With DFT-PBEsol, we obtain for trigonal K2SrO2 [P-3m1, #164] (remark: doubtful) a reciprocal of the direction-averaged inverse hole effective mass of 2.997 mₑ. With DFT-PBEsol, we obtain for rhombohedral BeZn3TeS3 [R3m, #160] (remark: without LO-TO splitting) a highest-frequency Γ mode without LO–TO splitting of 506 1/cm. With vdW-DF-cx, we obtain for VCu2Zn [P4/mmm] (remark: doubtful: it includes the strain energy of another functional's geometry) an E_form of -0.02 eV/atom. With hybrid DFT (HSE06), we obtain for YCuInGa4 [P4/mmm] (remark: doubtful: it includes the strain energy of another functional's geometry) an E_form of -0.33 eV/atom. Calculations on cubic La4O [Pm-3m, #221] (biaxially strained by -2.4% in the (110) plane) with DFT-PBEsol yield an electronic density of states near the Fermi level (within about 0.2 eV) of 1.033 states/eV per atom, an E_strain of 11.44 meV per atom and a mean biaxial stress (tension positive) of -2.930 GPa. With DFT (LDA), we obtain for palladium (+1.5% biaxial (111) strain at constant perpendicular cell length) an ab-plane ρ × λ of 4.330 10⁻¹⁶ Ω m², a ρλ figure of merit for c-axis transport of 3.848 10⁻¹⁶ Ω m², an E_strain of 9.643 meV per atom and a mean biaxial stress (tension positive) of 7.057 GPa. With vdW-DF-cx, we obtain for trigonal MoCdInF6 [P312, #149] a magnetic moment per atom of 0.33 μB/atom. Calculations on RbNaZn2P2 [P4mm] with r2SCAN+D4 yield an E_form of -0.48 eV/atom. Calculations on tetragonal BaScF5 [P4/mmm, #123] with DFT-PBEsol yield an arithmetic mean of the Voigt and Reuss shear moduli of 41.74 GPa, a VRH-averaged elastic modulus E of 110.4 GPa, a C11 of 196.9 GPa, a C12 of 102.5 GPa and a C13 of 49.76 GPa. With HSE12s, we obtain for tetragonal Au3GaBi2 [I4/mmm, #139] a V/N of 24.0 Å^3/atom. With DFT-PBEsol, we obtain for Rh2Fe3 [I4/mmm] a S-wave velocity of the polycrystalline material of 2.965 km s⁻¹ and a Debye temperature derived from elastic moduli of 424.1 K. With SevenNet-l3i5 (machine-learned potential), we obtain for tetragonal AgCuIn2S4 [I-42m, #121] a K0 of 58 GPa. With DFT-PBEsol, we obtain for orthorhombic Be2Zn2STe3 [Pmm2, #25] a reciprocal of the direction-averaged inverse hole effective mass of 0.283 mₑ, an arithmetic mean of the Voigt and Reuss shear moduli of 32.74 GPa, a VRH-averaged elastic modulus E of 83.30 GPa, a Poisson's ratio (Voigt–Reuss–Hill average) of 0.272 and a vL (polycrystal) of 4.499 km s⁻¹. Calculations on CsAs [Cmcm] with TASK (remark: doubtful: the k-mesh, or the interpolation on it, may be too coarse) yield a ⟨vF⟩ of 3.272 10⁵ m/s. Calculations on Te [P3121] with r2SCAN+D3(BJ) yield a calculated bandgap of 0.30 eV. In experiments on Te (P3121), the band gap is 0.33 eV. Calculations on rhombohedral In5Al2As4P3 [R3m, #160] (+4.5% [1-100]/[0001] shear strain) with DFT-PBEsol yield an E_strain of 4.542 meV per atom and a shearing stress of 1.285 GPa.